Calculated properties

Cr2NiIn (space group P4mm) by r²SCAN → formation energy 0.1 eV/atom
W$_{2}$O$_{5}$I$_{2}$ (space group C2/c) by r²SCANh → formation energy -1.7 eV/atom
Te2S5 (space group P3121) by r²SCAN+rVV10 → formation energy 0.0 eV/atom
beta-CrPO$_{4}$ by r²SCAN+U → formation energy -2.5 eV/atom
Sr$_{2}$Cu$_{3}$Co$_{2}$N$_{3}$ (space group P4$_{2}$/mmc) by r²SCAN → formation energy -0.2 eV/atom
Ge$_{2}$ReO$_{6}$ (space group P$\bar{3}$1m) by r²SCAN → formation energy -1.6 eV/atom
Ni$_{2}$Pd$_{13}$ (space group P$\bar{1}$) by r²SCAN → formation energy 0.0 eV/atom
V2O5 (space group C2/m) by r²SCAN+U+rVV10 → formation energy -2.2 eV/atom [experiment: V2O5 (Pmmn): formation enthalpy -1550 kJ/mol (298 K, Kubaschewski thermochemical tables)]
IrMoO$_{5}$ (space group P$\bar{1}$) by r²SCAN+rVV10 → formation energy -1.6 eV/atom
NaFe$_{4}$In$_{2}$SbO$_{12}$ (space group Pmma) by r²SCAN+U → formation energy -1.8 eV/atom
NiGe4 (space group I4/mmm) by r²SCAN → formation energy 0.1 eV/atom
Re$_{3}$HSe$_{4}$ (space group P$\bar{1}$) by r²SCAN+rVV10 → formation energy -0.4 eV/atom
La2Pd2S5 (space group Cmcm) by r²SCAN+rVV10 → formation energy -1.6 eV/atom
ZrSnSiO$_{6}$ (space group Cm) by r²SCAN+rVV10 → formation energy -2.8 eV/atom
HoMnFeSi$_{2}$ (space group Cccm) by r²SCAN → formation energy -0.6 eV/atom
CoGaGe$_{2}$ (space group P$\bar{3}$m1) by r²SCAN → formation energy -0.1 eV/atom
VBi (space group Cmcm) by r²SCAN+rVV10 → formation energy 0.0 eV/atom
ZnSc$_{2}$O$_{3}$(TeO$_{3}$) (space group P2$_{1}$/c), spin-unpolarized by r²SCAN+rVV10 → formation energy -2.6 eV/atom
HgNiO2 (space group P63/mmc) by r²SCAN+U → formation energy -0.8 eV/atom
Li$_{2}$BaSiO$_{4}$ (space group P6$_{3}$cm) by HSE06 → formation energy -2.7 eV/atom
Sr$_{3}$Nb$_{2}$As$_{4}$ (space group Pmn2$_{1}$) by r²SCAN → formation energy -1.0 eV/atom
CoPtGa$_{2}$Te$_{6}$ (space group C2/m) by r²SCAN+rVV10 → formation energy -0.3 eV/atom
CaSbAs$_{2}$ (space group P$\bar{1}$) by r²SCAN+rVV10 → formation energy -0.6 eV/atom
SnRu$_{2}$Se$_{4}$ (space group C2/m) by r²SCAN+rVV10 → formation energy -0.3 eV/atom